Compound	Space group	measured	Method	Remark	Result
LiAgPbO3	C2/m, no. 12	-	HSE06	-	calculated direct gap Eg^dir 1.20 eV
YbNiIn2	Cmcm, no. 63	-	r2SCAN	-	shear modulus μ 34 GPa; Young's modulus of elasticity 89 GPa
Ca2PbCl6	Immm, no. 71	-	r2SCAN	-	optical dielectric constant calculated with r2SCAN 3.44
LaRh2Tl	P63/mmc, no. 194	-	PBE	-	total magnetic moment per atom 0.00 μ_B/atom
PaNiGa	P-62m, no. 189	-	r2SCAN	-	formation enthalpy -0.53 eV per atom
Tl3AgICl3	R3m, no. 160	-	r²SCAN+rVV10	-	calculated direct gap Eg^dir 2.17 eV
lithium orthozirconate	P-43m, no. 215	-	r²SCANh	-	calculated electronic band gap 6.63 eV
ScBe2	Fd-3m, no. 227	-	r2SCAN	-	ρ_calc 2.71 g/cm³; decomposition energy (negative if stable) 67 meV per atom; atomization energy per atom 3.97 eV per atom; electronic DOS g(EF) 0.39 per eV per atom
lithium tetrafluoroaurate	P-42c, no. 112	-	HSE06	-	calculated direct gap Eg^dir 3.97 eV
GeICl	P3m1, no. 156	-	r²SCAN+D4	-	formation enthalpy -0.57 eV per atom
CaLuMnGe2	Cmcm, no. 63	-	r2SCAN	-	atomic volume 21.1 Å^3/atom
Cs2Zn3N2S	P-1, no. 2	-	r2SCAN	-	calculated electronic band gap 1.28 eV
silver cyanide	R3m, no. 160	-	HSE06	-	calculated electronic band gap 4.16 eV
Na3CuF4	C2, no. 5	-	r²SCAN+rVV10	-	ρ_calc 3.44 g/cm³; decomposition energy (negative if stable) 81 meV per atom; atomization energy per atom 3.90 eV per atom
CuBeS2	I-42d, no. 122	-	r²SCAN+rVV10	the magnetic order is undecided	maximum local magnetic moment 0.18 μ_B; volume magnetization μ0M 0.07 T; modulus of the electron spin polarization P(EF) 6 %; energy by which FM order is favored over the best competing order 3 meV per magnetic atom
Ta2AlC MAX phase	-	-	r2SCAN	-	formation enthalpy -0.59 eV per atom
TaP	P63/mmc	TaP (I41md): band gap = 0 eV (metallic, no gap)	r2SCAN	-	calculated electronic band gap 0.00 eV
TaPdB	Cmcm	-	r2SCAN	-	total magnetic moment per atom 0.00 μ_B/atom
CsCO2F	Cm, no. 8	-	PBE0	-	calculated direct gap Eg^dir 7.49 eV; ρ_calc 2.98 g/cm³; decomposition energy (negative if stable) -22 meV per atom
AgMnTiBr6	P312, no. 149	-	r²SCAN+U+rVV10	the magnetic order is undecided	total magnetic moment per atom 0.00 μ_B/atom
RuO2F2	Fdd2	-	r2SCAN	-	formation enthalpy -1.29 eV per atom
RuPS	P21/c, no. 14	density = 6.04 g/cm³ (arsenopyrite type, 298 K, X-ray density)	r²SCAN+rVV10	-	ρ_calc 6.01 g/cm³; atomization energy per atom 5.23 eV per atom
Ba2PbTeO6	R-3	-	HSE06	-	calculated electronic band gap 3.03 eV
Be2MnF6	C2/c, no. 15	-	r²SCAN+U+rVV10	the magnetic order is undecided	maximum local magnetic moment 4.12 μ_B; volume magnetization μ0M 0.56 T; energy by which FM order is favored over the best competing order 0.0 meV per magnetic atom
Li2ZnSiSe4	Pc	-	HSEsol	-	total magnetic moment per atom 0.00 μ_B/atom
NbMoBe4	P-3m1	-	r2SCAN	-	atomic volume 11.0 Å^3/atom
LiAlO2	I41/amd	-	AFQMC on cohesion (against r²SCAN)	-	change in cohesive energy on going from DFT to auxiliary-field QMC 0.03 eV per atom
Tc2MnSn	Fm-3m, no. 225	-	r2SCAN	-	ρ_calc 9.95 g/cm³; decomposition energy (negative if stable) 32 meV per atom; atomization energy per atom 4.75 eV per atom; electronic DOS g(EF) 0.81 per eV per atom
CePtSn	P63mc, no. 186	-	r2SCAN	-	ρ_calc 10.55 g/cm³; decomposition energy (negative if stable) 69 meV per atom; atomization energy per atom 5.35 eV per atom; electronic DOS g(EF) 1.25 per eV per atom
IrPSe	P213	-	r2SCAN	-	compression modulus 187 GPa
SrAuTeF	P4/nmm	-	r2SCAN	-	atomic volume 22.4 Å^3/atom
ordered Rb0.2Li0.8F	I41/amd, no. 141	-	an optimally tuned hybrid (PBE-based)	-	tuned short-range Fock exchange fraction α 45.3 %; Wannier spread Ω of the orbital used for tuning 1.02 Å²